Within HSE, NiCu2Al4 [I4/mmm] is found to have a near-Fermi-level density of states (DOS, window half-width ≈ 0.2 eV) of 0.186 states/eV per atom.
Within RPA@r²SCAN, Li2TiO3 [Cmmm] is found to have a ΔEf of -2.8 eV/atom. Experiment gives Li2TiO3 (C2/c) a formation enthalpy of -1671 kJ/mol (298.15 K, National Bureau of Standards selected value).
Al2Au2Y [I4/mmm] was studied in HSE, where its near-Fermi-level density of states (DOS, window half-width ≈ 0.2 eV) equals 0.397 states/eV per atom.
Within LDA, CS2 [Cmce] (at a pressure of 6 GPa) is found to have a wavenumber of the lowest-lying optical phonon at the Brillouin zone centre (negative if imaginary) of 95.38 cm⁻¹.